Simulation summary

1. MgLaNi2As2 (space group P-3m1), (11-20) surface, 8.2 Å film: GGA-PBEsol work function 3.9 eV
2. MgCuP (space group F-43m): N12-SX electron effective mass 0.40 electron masses
3. Ir2CoZn (space group P4mm), (110)-oriented surface, 3.8 Å thick layer: HSEsol calculated band gap 0.0 eV
4. Ir2ZnGa (space group P4/mmm): r²SCAN+SOC density of states within about 0.2 eV of the Fermi level 0.232 states/eV per atom, mean Fermi velocity 9.060 10⁵ m/s
5. Mg8In3 (space group C2/m), (110)-oriented surface, 8.1 Å thick layer: mBEEF work function 3.6 eV
6. CuPtSb (space group Cmce): optPBE-vdW (remark: doubtful: it includes the strain energy of another functional's geometry) formation energy -0.2 eV per atom
7. Ti3CrC4 (space group R-3m), neutral C vacancy (next to 3 Cr and 3 Ti), 32-atom cell: GGA-PBEsol density of states within about 0.4 eV of the Fermi level 0.371 states/eV per atom, spin polarisation near the Fermi level 13.50 %, net spin moment of the cell 1.031 μB, largest spin moment on one atom 0.952 μB
8. Cu2InAlTe4 (space group I-42m), (100)-oriented surface, 15.2 Å thick layer: WC (remark: doubtful: it includes the strain energy of another functional's geometry) surface energy 0.6 J/m²
9. Tl2HgSnSe4 (space group I-42m): HSE calculated widest gap near the Fermi level 1.305 eV, calculated gap between filled and empty levels 1.305 eV; vs experiment: band gap 1.26 eV
10. AlInSe5 (space group Cc): rev-vdW-DF2 energy of mixing from In2Se5 and Al2Se5 in the Cc structure 7.114 meV/atom
11. Ba5Co5O14 (space group P-3m1), C(O) center (site 1 of 3), 1/14 substitution: r²SCAN+rVV10 substitution energy 6.1 eV
12. InGaAs2 (space group I-42d), (110)-oriented surface, 6.2 Å thick layer: HSE electron affinity 4.4 eV
13. Ta2CrCo3 (space group R-3m), Fe(Co) center, 1/12 substitution: GGA-PBEsol substitution energy -0.1 eV
14. V3Rh5 (space group Amm2): r²SCAN density 10.32 g/cm³, mean distance to the nearest neighbour 2.616 Å, lattice constant a 4.290 Å, lattice constant b 5.395 Å, lattice constant c 9.274 Å, mean distance from V to its 12 nearest neighbours 2.666 Å; vs experiment: a = 4.32, b = 5.42, c = 9.276 Å (on the paper's own axes)
15. FrLuSe2 (space group R-3m), (11-20)-oriented surface, 10.3 Å thick layer: HSE electron affinity 1.9 eV
16. KTl2Br3 (space group Immm), (010) surface, 16.4 Å film: HSE surface energy 0.1 J/m²
17. GdRu2Si2 (space group I4/mmm): r²SCAN density of states within about 0.4 eV of the Fermi level 0.468 states/eV per atom, spin polarisation near the Fermi level -4.33 %, largest spin moment on one atom 6.832 μB; vs experiment: ordered moment 6.98 μB (tetragonal ThCr2Si2-type, for Gd, 5 K, neutron powder diffraction)
18. La6Ge3I5 (space group P-1), V(I)× center (site 1 of 3), 28-atom supercell, referenced to the pure elements: r²SCAN formation energy 3.9 eV
19. FeNb2S6, V(S)× center (site 2 of 3) in a sheet, simulation box of 27 atoms: HSE work function 5.7 eV
20. ZnIn3AsSe4 (space group P1): HSE calculated widest gap near the Fermi level 1.661 eV, calculated gap between filled and empty levels 1.661 eV
21. orthorhombic PtSi (space group Pnma), (110) surface, 4.5 Å film: GGA-PBEsol surface energy 1.7 J/m²
22. NbFeNi2 (space group I4/mmm): HSEsol calculated band gap 0.0 eV
23. Nb2Cu (space group I4/mcm), (101) surface, 13.3 Å film: r²SCAN density of states within about 0.2 eV of the Fermi level 1.067 states/eV per atom
24. FeIr2Rh (space group I-4m2), (100)-oriented surface, 7.5 Å thick layer: optB88-vdW density of states within about 0.2 eV of the Fermi level 1.248 states/eV per atom, spin polarisation near the Fermi level 0.58 %, largest spin moment on one atom 3.055 μB